Calculated properties

Task: estimate the HSE06 hybrid DFT result for Co$_{3}$Ni$_{5}$ (I-4m2, #119).
Answer: cell volume per atom 11.2 Å3/atom

Task: estimate the r2SCAN+D3(BJ) result for C$_{11}$H$_{15}$CuCl$_{2}$N$_{2}$O$_{2}$ (P1, #1) (at 4 GPa).
Answer: lattice parameter a 5.522 Å, cell length b 5.892 Å, c 9.199 Å, D$_{calc}$ 2.088 g/cm3, mean NN distance 1.199 Å and distance from H to its farthest first-shell neighbor 1.096 Å

Q: What does SevenNet-l3i5 (machine-learned potential) give for YbPt5 (Cm) (-1% biaxial strain in the (001) plane)?
A: The cell volume per atom is 17.4 Å3/atom.

Q: What does r2SCAN meta-GGA give for Cs2InCrCl6 (Fm-3m) (on the lattice of Cs2InCrBr6)?
A: The magnetization M is 0.30 Bohr magnetons per atom.

Task: estimate the DFT (PBEsol) result for Ni3Te4 (C2/m).
Answer: E$_{form}$ -0.25 eV/atom

Q: What does PET-OMat-S (machine-learned potential) give for Ca4PtAg (C2/c)?
A: The lowest optical phonon frequency at Γ (imaginary shown as negative) is 33.96 cm^-1.

Task: estimate the HLE16 result for Ba$_{2}$O$_{5}$Sc$_{2}$ (P4/mmm, #123).
Answer: computed E$_{gap}$ 3.11 eV

Q: What does DFT (PBEsol) give for Ni2Co2PtAl5 (C2/m)?
A: The E$_{form}$ is -0.70 eV/atom.

Q: What does LAK give for F$_{3}$Pd (R-3c, #167)?
A: The D(E) averaged from about 0.2 eV below to about 0.2 eV above E$_{F}$ is 0.538 states/eV per atom.

Task: estimate the r2SCAN meta-GGA result for AuPt$_{2}$Te$_{6}$ (P-31m, #162).
Answer: D(E) averaged from about 0.2 eV below to about 0.2 eV above E$_{F}$ 0.464 states/eV per atom

Q: What does r2SCAN meta-GGA give for Hg3Zn5S5Se3 (P3m1) (+1% biaxial strain in the (0001) plane)?
A: The computed smallest direct gap is 0.238 eV.

Task: estimate the GW (G₀W₀@r2SCAN) result for a sheet of Ge2Bi2S5 (on the lattice of Ge2Bi2Se5).
Answer: computed E$_{gap}$ 0.75 eV

Task: estimate the r2SCAN meta-GGA result for AgNiS2 (P63/mmc) (+0.75% biaxial strain in the (0001) plane).
Answer: lattice strain Δd/d$_{0}$ of the (0001) planes -0.320 %

Q: What does DFT (PBEsol) give for AgCr$_{4}$Te$_{8}$Zn (F-43m, #216)?
A: The elastic stiffness constant C$_{44}$ is 18.63 GPa, the largest single-site spin moment (m$_{max}$) is 2.987 μ_B, the ν (Hill average) is 0.365, the longitudinal wave velocity of the polycrystalline aggregate is 3.621 km/s, the aggregate shear-wave velocity V$_{S}$ is 1.669 km/s and the θ$_{D}$ from elastic constants is 190.2 K.

Task: estimate the r2SCAN meta-GGA result for Al$_{4}$Cu$_{2}$Ni (Cmmm, #65).
Answer: θ$_{D}$ from elastic constants 561.2 K

Task: estimate the r2SCAN meta-GGA result for Ca$_{8}$Ni$_{3}$Pb (Pm, #6).
Answer: D$_{calc}$ 3.120 g/cm3, mean NN distance 2.818 Å, lattice parameter a 6.259 Å, cell length b 3.943 Å, c 15.18 Å and β (conventional cell) 91.46 °

Task: estimate the r2SCAN+D3(BJ)-ATM result for LiH$_{4}$PCO$_{3}$ (P2$_{1}$/c, #14) (+2.4% uniaxial strain along [010]).
Answer: cell volume per atom 9.8 Å3/atom
As measured, unstrained LiH4PCO3 (P21/c) has a volume of 9.95 Å³/atom (85 K, diffraction).

Q: What does mBEEF give for AuPdSb$_{2}$ (P-3m1, #164) (at 2 GPa)?
A: The cell volume per atom is 21.1 Å3/atom.

Task: estimate the HSE06+D3 result for CS2 (Pbcn).
Answer: D$_{calc}$ 1.389 g/cm3, mean NN distance 1.542 Å, lattice parameter a 6.097 Å, cell length b 8.007 Å, c 7.459 Å and average S-site bond length (first coordination sphere) 1.542 Å
Experimentally, CS2 (Cmce) has a density of 1.554 g/cm³.

Task: estimate the AM05 result for GeO$_{3}$Ti (P4mm, #99) (at 12 GPa) (remark: doubtful).
Answer: m$_{e}$* 0.90 mₑ

Task: estimate the PET-OMat-S (machine-learned potential) result for Cu$_{2}$Ni$_{7}$ (P-31m, #162).
Answer: cell volume per atom 11.0 Å3/atom

Task: estimate the HSE06 hybrid DFT result for BaCdBiF (P4/nmm).
Answer: E$_{form}$ -1.88 eV/atom

Task: estimate the SCAN+rVV10 result for AuCs$_{5}$O$_{2}$Te (P4/mmm, #123) (+0.75% uniaxial strain along [001]).
Answer: optical absorption threshold at 10 per micron 2.637 eV, reflectivity at 589 nm 13.34 %, optical constant n at 589 nm 2.151, extinction coefficient at 589 nm 0.014, optical constant n at 193 nm 1.423 and extinction coefficient at 193 nm 0.996

Q: What does DFT (PBEsol) give for AsBeK$_{4}$P (R3m, #160)?
A: The lowest optical phonon frequency at Γ (imaginary shown as negative) is 46.91 cm^-1.

Q: What does SevenNet-0 (machine-learned potential) give for Cd5Cu (Cmmm) (at 4 GPa)?
A: The cell volume per atom is 19.0 Å3/atom.

Q: What does DFT (PBEsol) give for CdH12TeO9 (R3)?
A: The lowest optical phonon frequency at Γ (imaginary shown as negative) is 65.13 cm^-1, the mean high-frequency relative permittivity is 2.914, the orientationally averaged refractive index in the long-wavelength limit is 1.707 and the birefringence Δn (n$_{e}$ − n$_{o}$) is 0.000.

Q: What does MACE-MPA-0 (machine-learned potential) give for GdO$_{3}$Ti (P6$_{3}$/mmc, #194)?
A: The polycrystalline shear modulus in the Voigt-Reuss-Hill approximation is 50.76 GPa, the Hill-averaged Young's modulus is 137.8 GPa, the elastic stiffness constant C$_{11}$ is 212.1 GPa, the elastic stiffness constant C$_{12}$ is 136.3 GPa, the elastic stiffness constant C$_{13}$ is 127.1 GPa and the elastic stiffness constant C$_{33}$ is 240.9 GPa.

Task: estimate the DFT (PBEsol) result for BiGeIn$_{3}$ (P2$_{1}$/m, #11).
Answer: lowest optical phonon frequency at Γ (imaginary shown as negative) 24.74 cm^-1

Q: What does MACE-MPA-0 (machine-learned potential) give for HoIO$_{4}$Sb$_{2}$ (P4/mmm, #123)?
A: The E$_{form}$ is -2.05 eV/atom.

Task: estimate the PET-OMAD-S (machine-learned potential) result for HgPb$_{3}$S$_{4}$ (P-43m, #215) (remark: doubtful: the cell is unstable against strain in DFT).
Answer: elastic stiffness constant C$_{11}$ 39.97 GPa, elastic stiffness constant C$_{12}$ 40.80 GPa and elastic stiffness constant C$_{44}$ -12.52 GPa

Task: estimate the HSE06 hybrid DFT result for BiBr$_{6}$InRb$_{2}$ (R3, #146).
Answer: computed E$_{gap}$ 2.26 eV

Task: estimate the MACE-MPA-0 (machine-learned potential) result for As$_{2}$Co$_{2}$Zr (P-3m1, #164).
Answer: lowest optical phonon frequency at Γ (imaginary shown as negative) 101.6 cm^-1